Computed values

triclinic Mg2B2O5 by r2SCAN, at 300 K with vibrations -> equilibrium volume at 300 K (r2SCAN + phonons) 9.62 Å³/atom; vs expt.: volume = 9.52 Å³/atom (296 K, diffraction)
Cs4Al2O4(O2) (space group P2/m) by r²SCAN -> ρ_calc 4.43 g/cm3, formation energy ΔEcp relative to the most competing phases 54 meV/atom, E_coh per atom 4.42 eV atom⁻¹
1T-PtS2 (space group P-3m1) by optB86b-vdW -> heat of formation -0.41 eV atom⁻¹; vs expt.: formation enthalpy = -108.8 kJ/mol
Zn3As2 (space group I41/acd) by r2SCAN+rVV10 -> ρ_calc 5.76 g/cm3, formation energy ΔEcp relative to the most competing phases -45 meV/atom, E_coh per atom 2.43 eV atom⁻¹; vs expt.: Zn3As2 (α, I41cd): density = 5.578 g/cm³
Bi2PTe3I2Br(001) slab (space group Cm) by r2SCAN+rVV10 -> surface energy per unit area 0.14 J/m^2
TiTaRe2 (space group R-3m), (0001) surface by GGA-PBEsol -> surface energy per unit area 3.60 J/m^2
Ba(BrO3)2 (space group Pa-3) by r2SCAN+rVV10 -> volume per atom 17.6 Å³/atom; vs expt.: Ba(BrO3)2 (C2/c): volume = 17.99 Å³/atom (diffraction)
CrRuB4(011) slab (space group Pmma), spin polarisation off by r²SCAN -> E_vac − EF 4.48 eV
BaSe2 (space group P63/mmc) by HSE06 with spin-orbit coupling where it matters, at 300 K -> HSE06 electron DOS mass 1.82 m₀
Sc2InGe2 (space group P4/mbm) by r²SCAN -> K0 80 GPa
LiGaAs (space group P-3m1) by HSE -> calculated direct band gap 0.52 eV
ordered CuGaSe0.5S1.5 (space group C2) by r2SCAN+rVV10 -> calculated direct band gap 1.10 eV; vs expt.: CuGaSe0.5S1.5 (alloy, I-42d): optical gap = 2.14 eV (absorption)